PET-OMat-S (machine-learned potential) predicts that DyRuNi (Imma) (under biaxial strain of -1.2% in the (100) plane) has a volume of 16 Å3/atom.
r2SCAN predicts that InAg2Sn4 (C2/m) (at the lattice parameters of PdAg2Sn4) has a theoretical energy gap of 0.0 eV.
mBEEF gives PbSn2Se3 (P-3m1) a heat of formation of -0.4 eV atom⁻¹.
HSE06 gives NbTa2Fe3 (P4/mmm) a theoretical energy gap of 0.0 eV.
r2SCAN gives NbRuCo4 (F-43m) (remark: doubtful) a volume of 12 Å3/atom.
SevenNet-l3i5 (machine-learned potential) predicts that Ni5AuIn2 (I4/mmm) has a K_0 of 136 GPa.
LDA gives titanium oxyfluoride (TiOF2) (P4/mmm) a K_0 of 153 GPa.
r2SCAN gives BaPdSb2 (Cmcm) a volume of 28 Å3/atom.
In experiments on unstrained PtCoO2 (delafossite 3R, R-3m), the band gap is 0 eV (metallic, no gap). HISS gives PtCoO2 (R-3m) (+2.25% shear strain between [1-100] and [0001]) a theoretical energy gap of 0.0 eV.
MACE-MPA-0 (machine-learned potential) gives Ni5AgIn9 (P31m) a heat of formation of -0.1 eV atom⁻¹.
optB88-vdW gives Pd10SeS7 (P1) a DOS near E_F (about ±0.4 eV) of 0.447 states/eV per atom.
HSE12s predicts that Fe2S3N (Pm) has a maximum spin magnetic moment on a single atom of 1.284 μ_B.
PBEsol predicts that Fe7Al2 (P-3m1) (at 5 GPa) has a net magnetization of 1.5 μ_B/atom.
rev-vdW-DF2 predicts that W2Re2S5Te3 (P3m1) (under biaxial strain of +2% in the (0001) plane) has a volume of 21 Å3/atom.
Experiment gives WO3 (P4/nmm) a volume of 13.83 Å³/atom (diffraction). TPSS gives tetragonal tungsten trioxide (P4/nmm) a volume of 14 Å3/atom.
r2SCAN predicts that TaRu4NiAl2 (R-3m) has a theoretical density of 10.65 g/cm3, a ⟨d_NN⟩ of 2.538 Å, a unit-cell parameter a of 4.265 Å, a unit-cell edge length c of 20.73 Å and an average nearest-neighbor distance at the 14-coordinate Ta site of 2.800 Å.
LDA gives SnGe5 (Cm) (at p = 2 GPa) a volume of 23 Å3/atom.
r2SCAN predicts that Pt2CuAl4 (C2/m) (at the lattice parameters of Ni2CuAl4) has a theoretical energy gap of 0.0 eV.
LDA predicts that Mn3Pt (Pm-3m) (up-up-down spin configuration) has a net magnetization of 0.3 μ_B/atom.
r2SCAN predicts that Nb2VN3 (R32) (uniaxial [1-100] strain of +1.6%) has a volume of 10 Å3/atom.
Experimentally, C28H22O2S4 (P21/c) at ambient pressure has a volume of 10.96 Å³/atom (173 K, diffraction). rVV10 predicts that C28H22O2S4 (P21/c) (at p = 4 GPa) has a volume of 9 Å3/atom.
Measurements on FeBO3 (R-3c) find an ordered moment of 4.7 μB (for Fe, 77 K). TPSS gives calcite-type iron borate (R-3c) a hole effective mass m_h* harmonically averaged over directions of 0.929 m0 and a maximum spin magnetic moment on a single atom of 3.926 μ_B.
LAK gives GeSi7C2 (Cm) (remark: doubtful: it includes the strain energy of another functional's geometry) a heat of formation of 0.3 eV atom⁻¹.
r2SCAN predicts that TaAg3 (P4/nmm) has a volume of 17 Å3/atom.
r2SCAN gives Rb2CaMgSb2 (P21/m) a relative energy vs. P-4m2 ordering of 6.322 meV/atom.
PBE0@PBE predicts that InAl2Sb3 (Imm2) has a theoretical energy gap of 2.0 eV.
N12 predicts that CaGaAlSe3Te (P1) has a volume of 29 Å3/atom.
PBEsol0 predicts that Mg4La4N4SO3 (Cm) (under biaxial strain of +3% in the (001) plane) has a theoretical energy gap of 2.4 eV.
PET-OMat-S (machine-learned potential) predicts that Nb4Co3PtSi8 (I-42m) has a heat of formation of -0.5 eV atom⁻¹.
rSCAN gives Au2ZnSiS2Te2 (C2) (remark: doubtful: it includes the strain energy of another functional's geometry) a heat of formation of -0.3 eV atom⁻¹.
r2SCAN gives HfIr5Al4 (P4/mmm) (uniaxial [001] strain of +2.25%) a DOS near E_F (about ±0.2 eV) of 0.178 states/eV per atom, an elastic strain energy of 6.421 meV/atom and a σ (uniaxial, tension positive) of 6.399 GPa.
HSE06+D3(BJ) gives C4H5BrN2O (P-1) (at p = 1 GPa) a theoretical energy gap of 5.0 eV.